* AlInGa2O6 in R3: r2SCAN (remark: doubtful: it includes the strain energy of another functional's geometry) formation energy -2.27 eV/atom
* RuRh in C2, at 16 GPa: r2SCAN volume 13.0 Å³/atom
* ordered Ge₂.₅Si₀.₅N₄ in R-3m, no. 166: LDA (remark: doubtful: it includes the strain energy of another functional's geometry) formation energy -0.55 eV/atom
* wurtzite ZnTe in P63mc: PET-OMat-S+D3(BJ) (machine-learned potential) volume 28.2 Å³/atom; vs experiment: volume 27.59 Å³/atom (diffraction)
* Ca2HfSnO6 in P4/mmm, on the lattice of Sr2HfSnO6: PBEsol calculated smallest direct gap 2.964 eV
* YSc2N3 in Immm, +1% uniaxial strain along [100], other dimensions held: r2SCAN (remark: without LO-TO splitting) highest zone-center phonon frequency 546 cm-1
* CrBiMoSb₃ in Pm, no. 6, -2.4% [100] uniaxial strain: PW91 (remark: doubtful) energy relative to the unstrained cell 4.216 meV/atom, uniaxial stress, positive in tension -2.155 GPa
* K₆ZnTe₄ in P6₃mc, no. 186: PBE mean electron effective mass 0.27 m_e
* GaAlO₃ in R-3, no. 148, at p = 4 GPa: PBE0@PBE calculated smallest direct gap 6.493 eV; vs experiment: GaAlO3 (alloy, R-3c): band gap 6.45 eV (film, XPS energy-loss onset)
* Na2CoGeO4 in Pmn21, +1% biaxial strain in the (100) plane: PBEsol lattice constant a 6.323 Å, lattice constant b 6.271 Å, lattice constant c 5.407 Å, density 3.741 g/cm³, mean distance to the nearest neighbour 1.917 Å, shortest distance from Ge to its first shell of neighbours 1.766 Å
* Ti₁₂Pb₂TlSn in P-6m2, no. 187: PBEsol density of states within about 0.4 eV of the Fermi level 1.238 states/eV per atom
* ditantalum pentoxide in Cmmm, no. 65, +2% strain along [010], no Poisson relaxation: LDA calculated band gap 2.01 eV; vs experiment: Ta2O5 (phase not stated): band gap 4.0 eV (n-type)
* Sc₂InN₃ in I4/mmm, no. 139, -1.5% (001) biaxial strain: PBE (remark: without LO-TO splitting) highest zone-center phonon frequency 550 cm-1
* MnFe₃Ni₄ in I4/mmm, no. 139, +1.5% [001] uniaxial strain: PBE net magnetic moment 1.63 μB/atom
* MnFe₂CoNi₈ in P4/mmm, no. 123, -4.5% [001] uniaxial strain: PBE volume 11.1 Å³/atom
* 8H-carborundum, -0.8% [1-100] uniaxial strain: PET-MAD-S 1.6+D3(BJ) (machine-learned potential) volume 10.2 Å³/atom; vs experiment: unstrained SiC (8-layer polytype, P63mc): volume 10.34 Å³/atom (diffraction)
* Na2FCl in R-3m: HSE06@PBE calculated smallest direct gap 5.632 eV
* ordered Mg₀.₅Cd₀.₅BC in Pmm2, no. 25: PBEsol volume 11.2 Å³/atom
* ordered Mg₀.₅Zn₀.₅O in P4/mmm, no. 123: PBE lattice constant a 3.040 Å, lattice constant c 4.290 Å, density 5.096 g/cm³, mean distance to the nearest neighbour 2.145 Å
* monoclinic ZrO2 in P21/c, -2.25% biaxial strain in the (010) plane, other dimensions held: LDA longest distance from Zr to its first shell of neighbours 2.170 Å
* Pb₂TiNbSe₆ in P-3m1, no. 164: PET-OMAD-S (machine-learned potential) formation energy -0.61 eV/atom
* ordered Sc₀.₇₅In₀.₁₂₅Al₀.₁₂₅N in Pmmm, no. 47: PET-OMat-S+D3(BJ) (machine-learned potential) bulk modulus 204 GPa
* WSSe, 2D form, biaxial in-plane strain ε = +0.8%: GFN1-xTB (tight binding) energy relative to the unstrained cell 1.579 meV/atom, mean in-plane stress, positive in tension 1.014 N/m
* manganese selenogallate in I-42m, no. 121: LDA net magnetic moment 0.00 μB/atom
* YLuO₃ in P3m1, no. 156, +3% (0001) biaxial strain: PBE (remark: without LO-TO splitting) highest zone-center phonon frequency 480 cm-1
* ordered HgGaS₀.₂₅Se₁.₇₅ in P3m1, no. 156: PBE+D3(BJ) volume 24.6 Å³/atom
* dicalcium stannate in Pbam, no. 55: MACE-MPA-0 (machine-learned potential) volume 13.5 Å³/atom; vs experiment: volume 13.02 Å³/atom (diffraction)
* Ta₃TiVC₅ in I4mm, no. 107, +0.75% [001] uniaxial strain: PBE calculated band gap 0.00 eV
* TiCo₂Al in P4/mmm, no. 123, -1.5% [001] uniaxial strain: EAM (force field) (remark: doubtful: it relaxed to a cell whose proportions differ from the given one's by over 8%) energy relative to the unstrained cell 0.472 meV/atom, uniaxial stress, positive in tension -0.814 GPa
* Fe₂PtNi₉ in P4/mmm, no. 123: WC net magnetic moment 0.93 μB/atom
* CaZn3O4 in I-42m: PET-OMat-S+D3(BJ) (machine-learned potential) volume 13.2 Å³/atom
* ordered Mg₀.₅Zn₀.₅Se in P3m1, no. 156: PBE+D3(BJ) hole mass (harmonic mean over directions) 0.345 m_e